DFT results

DD-PBE0 on r2SCAN geometries predicts that an extra Rh atom in fluorosilicate glass (SiOF) with 7% F (charge +1, mean over cells) (remark: not checked against measurements; the glass is a bond-switching model) has an activation barrier for moving 10 Å from the ground-state site of 0.51 eV.
r2SCAN-D4//ωB97X-D3(BJ) predicts that the gas-phase dissociation SnCl3(acac) → SnCl2(acac) + Cl (acac: acetylacetonato) (remark: not checked against measurements) has a dissociation energy at 0 K of 3.43 eV.
ωB97X-D3(BJ) gives the reactant complex of the gas-phase reaction Hf(MeCp)2(CH3)2 + HOSiH2OSiH2OH → Hf(OSiH2OSiH2OH)(MeCp)(CH3)2 + MeCpH (singlet; path: direct proton transfer from the second OH; second reactant: a molecular model of a pair of neighbouring silanols; surface modeled: silica; MeCpH: 1-methylcyclopentadiene) a ΔS(298 K, 1 bar) relative to separated reactants of -179.8 J/(mol K) and a Hirshfeld charge of the first reactant fragment of 0.06 e.
HSE06 on r2SCAN+rVV10 geometries predicts that layered hexagonal GaN alloyed with La (33.3% of the cation sublattice), flat layers imposed (0 GPa, Ga32La16N48 quasirandom supercell, single configuration) (remark: this method missed its lab check) has a calculated VBM–CBM gap (counting any defect levels) of 2.0 eV.
rev-vdW-DF2 gives S-doped puckered SnSe monolayer, S on the Se sublattice, free-standing (remark: not checked against measurements) a formation energy when neutral (from α-S and solid Se) of -0.13 eV.
PBEsol on HSE06 geometries gives interstitial H next to interstitial H in α-quartz SiO2 in P3221 (charge -1, spin 1/2, about C2 symmetry, nucleus: O with 2 Si at 1.60 to 1.63 Å, 2.78 Å from the atom with the most spin, mean of 2 alike) (remark: this charge is never the stable one) an isotropic hyperfine interaction with the oxygen-17 nucleus of -1.92 MHz, a ¹⁷O anisotropic HFCC A_aniso (A∥ = A_iso + 2A_aniso) of -1.28 MHz, an oxygen-17 quadrupole coupling constant (QCC) of -5.20 MHz and a net spin within the atom's Voronoi cell of 0.010 electrons.
harmonic transition-state theory on optB88-vdW//rev-vdW-DF2 predicts that the reaction SiH2SiH2* → 2 SiH2* on Ni/Si-terminated NiSi(111) (remark: the same calculation in rev-vdW-DF2 missed its lab check on barriers) has a log10(k_f/s⁻¹) at 200 °C of 10.2, a log10(k_f/s⁻¹) at 300 °C of 10.6, a log10(k_f/s⁻¹) at 400 °C of 10.9 and a log10 of the backward rate constant in site⁻¹ s⁻¹ at 300 °C and unit coverages of 9.3.
In experiments on IrSi (Pnma), the work function is 5.08 eV (photoemission in UHV). RPBE//rev-vdW-DF2 predicts that the (100) surface of IrSi in Pnma (outer planes as cut: Si/Si/Ir2/Si at depths of 0.0/0.7/1.8/2.8 Å, axes: 5.6 × 3.3 × 6.3 Å) (remark: not checked against measurements) has an E_vac − E_F of 4.8 eV.
r2SCAN+rVV10 gives trisilylamine adsorbed on bare Cu(111) (intact molecule, surface coverage 1.14 nm^-2) a net Bader charge of the adsorbate of -0.18 e and a work function change upon adsorption of -0.75 eV.
rev-vdW-DF2//r2SCAN+rVV10 gives the removal of one surface atom as WF4(g) on W(110) surface carrying 14.2 adsorbed fluorine atoms per nm², with no termination before adsorption (0.85 nm² supercell) (remark: not checked against measurements; an upper bound) a minimum removal energy over the sites sampled, any ligands coming from the surface of 4.97 eV.
CCSD(T)//ωB97X-D3(BJ) gives the gas-phase reaction MoOF4 + cyclo[OSiH2OSiH2] → MoO(OSiH2OSiH2F)F3 (second reactant: a molecular model of a siloxane ring of two Si; surface modeled: silica) (remark: not checked against measurements; its basis overbinds saddles with such heavy atoms, so the barrier is probably too low) an activation enthalpy at 298 K relative to the separated reactants on the singlet surface of -41.5 kJ mol⁻¹.
rev-vdW-DF2 gives the band of the antisymmetric Hf-O stretch of O bonded to three Hf (mixed with the Hf-F stretch of F bonded to Hf; skeletal bend at Hf bonded to F and five O; one mode per cell) on F-covered amorphous HfO2 (6.7 F nm⁻²) (1.2 nm² surface cell) (remark: one small patch, and a learned potential made the glass) an avg. bond length (stretching bonds) of 1.970 Å.
RPBE predicts that interstitial O in Co in P63/mmc (ferromagnetic, most stable site, O next to 6 Co) has a q_Bader(O) of -1.10 e, a V_Bader(O) of 7.5 Å^3, an O site moment, m(O) of 0.17 μB and a net magnetic moment change vs. the perfect lattice of 0.1 μB.
r2SCAN+rVV10//rev-vdW-DF2 predicts that an adlayer of CH3 on Pt(111) (1.29 nm² cell) has an E_ads per adsorbate at 0.8 nm⁻² (average, negative = bound) of -2.25 eV, an E_ads per adsorbate at 3.1 nm⁻² (average, negative = bound) of -2.22 eV, an E_ads per adsorbate at 4.7 nm⁻² (average, negative = bound) of -2.20 eV, an E_ads per adsorbate at 6.2 nm⁻² (average, negative = bound) of -2.17 eV, an E_ads per adsorbate at 7.8 nm⁻² (average, negative = bound) of -2.08 eV and an E_ads per adsorbate at 9.3 nm⁻² (average, negative = bound) of -1.94 eV.
transition-state theory on optB88-vdW//r2SCAN+rVV10 (no better than guessing on published processes) predicts that the initial uptake of trimethylaluminium after the inhibitor (dimethylamino)trimethylsilane (100 Pa; a layer with a one-molecule gap in each cell wherever it stays) on bare copper(111) versus amorphous Al2O3, OH coverage 7.2 nm⁻² (P_prec = 10 Pa) (remark: r2SCAN+rVV10 missed its lab check on sticking probabilities; first steps on ideal surfaces, not a film's selectivity; one patch of a glass that a learned potential made; the limits are for a further step that takes 1 s or no time; the slab has a lower form; this approach missed its lab check on selectivity) has a lower bound on the orders of magnitude by which uptake is faster on Cu(111) than on Al2O3 at 150 °C of -8.7 and a log10(uptake rate on Cu(111) / uptake rate on Al2O3) at 150 °C, upper limit of 0.0.
r2SCAN gives a free-standing (100) nanofilm (thickness 0.33 nm) of TiSi in Pnma, #62 (atomic layers: 4, termination: Ti on Si (both surfaces), as-cut outer layer spacing: 0.86 Å) (remark: not checked against measurements) a formation energy per atom relative to the parent bulk crystal at 0 K of 1.365 eV/atom and an effective surface energy γ_eff at 0 K (excess energy per nominal area) of 2.41 J m⁻².
r2SCAN predicts that the F-43m phase of InAs with Zn-for-In substitution at 6.25% of the In positions (doping level 1.1×10²¹ cm⁻³) (neutral dopant repeated periodically, cell clamped at the dopant-free r2SCAN+rVV10 lattice, SO coupling ignored) (remark: not checked against measurements) has a free-hole-to-acceptor ratio p/N_A of 1.
harmonic transition-state theory on optB88-vdW//rev-vdW-DF2 gives the reaction RuO(EtCp)* → Ru(EtCp)* + O* on Ru(0001) (remark: the same calculation in rev-vdW-DF2 missed its lab check on barriers) a log10(k_f/s⁻¹) at 200 °C of 11.0, a log10(k_f/s⁻¹) at 300 °C of 11.3, a log10(k_f/s⁻¹) at 400 °C of 11.5 and a log10 of the backward rate constant in site⁻¹ s⁻¹ at 300 °C and unit coverages of 5.7.
rev-vdW-DF2 predicts that Ag in place of one Si atom 6.1 Å below the Si-terminated CoSi2(111) surface (remark: this method missed its lab check on pure metals; the thin clean slab is slightly more stable with its upper planes slid) has an energy to replace one silicon atom with silver using the elemental solids as reservoirs of 2.15 eV.
r2SCAN+rVV10 predicts that SiH2(NHtBu)2 adsorbed on Si(100)-(2×1), with one Cl on each dimer atom (intact molecule, surface coverage 0.42 nm^-2) (remark: not checked against measurements) has an adsorption energy E_ads (negative = exothermic) of -0.49 eV.
HSE06 predicts that a vacancy of Al next to a vacancy of N in wurtzite AlN in P63mc (charge -1, spin 1/2, about Cs symmetry, nucleus: N with 4 Al at 1.85 to 1.91 Å, 1.85 Å from the atom with the most spin, mean of 2 alike, the lower in isotropic coupling's size of 2 such) has a smallest-magnitude principal value of the ¹⁴N hyperfine tensor of 3.90 MHz, a ¹⁴N HFC principal value A_ii (second largest in magnitude) of 3.96 MHz, a largest-magnitude principal component of the nitrogen-14 hyperfine interaction of 7.98 MHz and a core-polarization correction to the ¹⁴N Fermi-contact hyperfine coupling of -1.16 MHz.
r2SCAN (VASP) predicts that La substituting for Al at an intrinsic stacking fault (ISF) on (111) in Al in Fm-3m, #225 (remark: not checked against measurements) has a ΔE_seg (site adjacent to the fault plane, nearest position, negative = segregation favored) of -0.482 eV.
scalar-relativistic LDA gives a free pair of neutral yttrium atoms (most stable electronic state found, E = 0 for the dissociated atoms) (remark: not checked against measurements) an interaction potential at an internuclear distance of 1.3 Å of 57.61 eV, an interaction potential at an internuclear distance of 1.4 Å of 37.83 eV, an interaction potential at an internuclear distance of 1.5 Å of 24.61 eV, an interaction potential at an internuclear distance of 1.6 Å of 15.70 eV, an interaction potential at an internuclear distance of 1.8 Å of 5.415 eV and an interaction potential at an internuclear distance of 2 Å of 0.721 eV.
r2SCAN gives Sc- and F-doped o-HfO2 (Pca2₁), Sc on 3.12% of cation sites and F on 1.56% of anion sites (mechanically free, single Hf31ScO63F SQS, monodomain, long axis as 1, polarization as 3, sign of P taken from the fluorite reference) (remark: not checked against measurements) a 33 component of the piezoelectric strain tensor d of -1.5 pm/V, a 31 component of the piezoelectric strain tensor d of -3.6 pm/V, a 32 component of the piezoelectric strain tensor d of -1.7 pm/V, a 15 component of the piezoelectric strain tensor d of -3.2 pm/V, a 24 component of the piezoelectric strain tensor d of 6.3 pm/V and a substrate-clamped piezoelectric response d33,f along c of -3.00 pm/V.